Calculated properties

1. LaK2SbTe3S [#6]: PET-OMat-S+D3(BJ) (machine-learned potential) volume per atom 34 Å3/atom
2. TiS2O6 [#164]: PBEsol+DMFT computed E_g 2.6 eV
3. SnRbTe2 [#140]: PBEsol volume per atom 35 Å3/atom
4. Ag4C4N4Te3S [#6], +1.5% (001) biaxial strain: evGW0@r2SCAN (remark: doubtful) optical constant k at λ = 589 nm 0.000
5. MgBa2Se2F2 [#115]: MS0 electron band mass 0.40 mₑ
6. TiMnSb2 [#164], parallel spins: MS-B86bl net magnetic moment μ 1.1 μB/atom
7. post-perovskite magnesium metasilicate: TPSS electron band mass 0.38 mₑ
8. TaPb5Sb3O15 [#156]: mBJ hole effective mass m_h* harmonically averaged over directions 5.880 mₑ
9. C12H4F4Cl2Se2 [P-1]: HSE06+D3 (remark: doubtful) electron band mass 3.58 mₑ
10. Ga8RuU2 [#123], ε_[001] = +0.8%, uniaxial: PET-OMat-S (machine-learned potential) (remark: not the ground state) volume per atom 19 Å3/atom [lab value: unstrained Ga8RuU2 (P4/mmm): volume = 18.53 Å³/atom (diffraction)]
11. Nb2SSeTe2 [#156], -0.5% (0001) biaxial strain: HISS+SOC computed E_g 0.0 eV
12. Ca4AsS2Cl [I4/mmm]: HSE06 computed E_g 2.3 eV
13. Nb2TaSi6 [#24], I212121 atomic arrangement with 67% mixed pairs: PBEsol compression modulus 191 GPa
14. NaBrF2 [#166]: r²SCAN volume per atom 18 Å3/atom
15. La5SbBi4 [#87], ε_[001] = +2%, uniaxial: r²SCAN density of electronic states g(E) within roughly 0.2 eV on either side of the Fermi level 0.070 states/eV per atom, E(ε) − E(0) 4.966 meV atom⁻¹, uniaxial stress (+ tensile, − compressive) 2.119 GPa
16. PtCo4Ti [#216], -1% (111) biaxial strain: r2SCAN+rVV10 (remark: doubtful) density of electronic states g(E) within roughly 0.2 eV on either side of the Fermi level 1.096 states/eV per atom, spin polarization near E_F -57.54 %, largest local spin magnetic moment μ_spin 1.868 μB, orbital contribution to the magnetic moment of the most magnetic element 0.044 μB, E(ε) − E(0) 2.667 meV atom⁻¹, average of the two in-plane principal stresses (tension taken as positive) -3.611 GPa
17. Rh2AuGe [Fm-3m], on the lattice of Rh2CuGe: SevenNet-0 (machine-learned potential) arithmetic mean of the Voigt and Reuss shear moduli 33.68 GPa, VRH Young's modulus 98.01 GPa, C11 386.4 GPa, C12 351.0 GPa, C44 51.79 GPa, Voigt-Reuss-Hill Poisson ratio ν_VRH 0.455
18. Sr3Ge2O7 [#139], ε_[110] = -3%, uniaxial: PBEsol volume per atom 12 Å3/atom
19. ordered Cd0.6Zn0.4Te [#8], -1.6% (100) biaxial strain: vdW-DF-cx computed E_g 0.9 eV [lab value: Cd0.6Zn0.4Te (alloy, F-43m): band gap = 1.84 eV (film, 4.5 K, exciton photoluminescence plus binding energy)]
20. VZrHfS6 [#146], at the lattice parameters of HfZrVSe6: SCAN+rVV10 net magnetic moment μ 0.1 μB/atom
21. AsOFCl2 [#14], at 4 gigapascals: r2SCAN+D3(BJ) longest O–neighbour distance in the first coordination sphere 1.617 angstrom, volumetric strain -18.61 %
22. Au3ScO6 [#2]: r²SCAN elastic-constant Debye temperature T_D 296.3 K
23. ordered MnP0.25As0.75 [#6], ε_[001] = +1.2%, uniaxial: MACE-MPA-0 (machine-learned potential) volume per atom 14 Å3/atom
24. Ni5FeAs [#123]: LAK enthalpy of formation -0.1 eV atom⁻¹
25. CuAsSe4 [#12]: rev-vdW-DF2 volume per atom 20 Å3/atom
26. Sc2Yb2O [#123], at 8 gigapascals: PBEsol volume per atom 18 Å3/atom
27. Co6UGe6 [#191], ε_[11-20] = +0.8%, uniaxial: PBEsol average lateral strain -0.184 %
28. C11H17NO3 [#1]: rVV10 cell parameter a 5.734 angstrom, cell parameter along the b axis 6.417 angstrom, lattice parameter c 8.335 angstrom, crystal density 1.321 g/cm³, average nearest-neighbor distance ⟨d_NN⟩ 1.164 angstrom, shortest bond length from O to its first coordination sphere 1.379 angstrom
29. Fe7Si [#139]: r²SCAN (remark: doubtful: it includes the strain energy of another functional's geometry) enthalpy of formation -0.1 eV atom⁻¹
30. ZnPd3Y2Si4 [#115]: PBEsol density of electronic states g(E) within roughly 0.2 eV on either side of the Fermi level 0.299 states/eV per atom
31. ZnCo3Mn5Ta3 [#156]: SevenNet-l3i5 (machine-learned potential) arithmetic mean of the Voigt and Reuss shear moduli 64.61 GPa, VRH Young's modulus 177.0 GPa, C11 332.6 GPa, C12 188.4 GPa, C13 171.8 GPa, C33 313.7 GPa
32. HfTaNbN3 [P3m1], on the lattice of VTaNbN3: LDA density of electronic states g(E) within roughly 0.2 eV on either side of the Fermi level 0.351 states/eV per atom